| crystal | space group | system | theory | remark | result | lab value |
|---|---|---|---|---|---|---|
| tetragonal Al₅PSb₄ | I-4, no. 82 | neutral Sb antisite on the P site, 40-atom simulation cell | CAM-B3LYP | - | calculated maximum bandgap in the neighbourhood of the Fermi energy 4.391 eV; calculated HOMO-LUMO energy gap ΔEHL 4.391 eV | - |
| K2NiF4-type Ca2SiO4 | I4/mmm | Ru substituting for Ca, 1 in 10 | GGA-PBEsol | doubtful | calculated maximum bandgap in the neighbourhood of the Fermi energy 1.552 eV | - |
| tetragonal vanadium(III) oxyfluoride | P4₁2₁2, no. 92 | neutral vacant vanadium site, 24-atom simulation cell | revPBE0 | - | calculated maximum bandgap in the neighbourhood of the Fermi energy 2.469 eV; calculated HOMO-LUMO energy gap ΔEHL 2.469 eV; net spin magnetic moment per cell 11 μ_B; maximum spin magnetic moment on a single atom 1.632 μ_B | - |
| ferroelectric lithium tantalate | - | Ta-site Ba, 1 out of 8 | AM05 | - | calculated maximum bandgap in the neighbourhood of the Fermi energy 2.561 eV; calculated HOMO-LUMO energy gap ΔEHL 0.353 eV | undoped LiTaO3 (R3c): band gap 4.8 eV (powder, UV-vis diffuse reflectance) |
| trigonal Pb₆S₅Se | P-3m1, no. 164 | - | DD-r2SCANH | - | calculated maximum bandgap in the neighbourhood of the Fermi energy 0.944 eV; calculated HOMO-LUMO energy gap ΔEHL 0.944 eV | - |
| monoclinic K₂H₂VOF₅ | C2/c, no. 15 | - | HSE | doubtful | calculated maximum bandgap in the neighbourhood of the Fermi energy 3.588 eV | - |
| monoclinic TiV₃O₈ | Pm, no. 6 | - | HSE | doubtful | calculated maximum bandgap in the neighbourhood of the Fermi energy 2.255 eV | - |
| trigonal Sc₃In₂Al₃N₈ | P3m1, no. 156 | - | AM05 | - | calculated maximum bandgap in the neighbourhood of the Fermi energy 1.407 eV; calculated HOMO-LUMO energy gap ΔEHL 1.407 eV | - |
| InAl3P3As | Amm2 | C substituting for P (next to 3 Al and 1 In), 1 in 12 | HSE | - | calculated maximum bandgap in the neighbourhood of the Fermi energy 1.023 eV; calculated HOMO-LUMO energy gap ΔEHL 0.000 eV | - |
| orthorhombic Sn₃Si₄Ge₇ | Imm2, no. 44 | - | r2SCANh | - | calculated maximum bandgap in the neighbourhood of the Fermi energy 0.619 eV; calculated HOMO-LUMO energy gap ΔEHL 0.619 eV | - |
| fergusonite lutetium niobate | - | Lu-site Sb, 12.5% Sb-doped | GGA-PBEsol | - | calculated maximum bandgap in the neighbourhood of the Fermi energy 2.516 eV; calculated HOMO-LUMO energy gap ΔEHL 2.516 eV | - |
| α′-gallium sesquisulfide | Cc, no. 9 | Ga-site Te (site 1 of 2), 1 out of 24 | PBE0 | - | calculated maximum bandgap in the neighbourhood of the Fermi energy 1.752 eV; calculated HOMO-LUMO energy gap ΔEHL 1.752 eV; net spin magnetic moment per cell 1 μ_B; maximum spin magnetic moment on a single atom 0.264 μ_B | undoped Ga2S3 (monoclinic, Cc): band gap 3.05 eV (single crystal, 300 K, thermoreflectance) |
| monoclinic Mg₂Ge₂PAs₃ | C2, no. 5 | As-site Se (site 1 of 2), 1 out of 12 | GGA-PBEsol | - | calculated maximum bandgap in the neighbourhood of the Fermi energy 0.649 eV; calculated HOMO-LUMO energy gap ΔEHL 0.000 eV | - |
| orthorhombic GaAlS₃ | Pnma, no. 62 | neutral vacant Al site, 40-atom simulation cell | r2SCANh | doubtful: the cell, or its vacuum, may be too small for this result | calculated maximum bandgap in the neighbourhood of the Fermi energy 2.901 eV; calculated HOMO-LUMO energy gap ΔEHL 0.269 eV; net spin magnetic moment per cell 1 μ_B; maximum spin magnetic moment on a single atom 0.181 μ_B | - |
| trigonal MgCdHgS₃ | P3m1, no. 156 | - | revPBE0 | - | calculated maximum bandgap in the neighbourhood of the Fermi energy 2.400 eV; calculated HOMO-LUMO energy gap ΔEHL 2.400 eV | - |
| RhGaSe₃ | - | Ga-site Zn in a sheet, 1 out of 4 | HSE | - | calculated maximum bandgap in the neighbourhood of the Fermi energy 1.395 eV; calculated HOMO-LUMO energy gap ΔEHL 0.000 eV | - |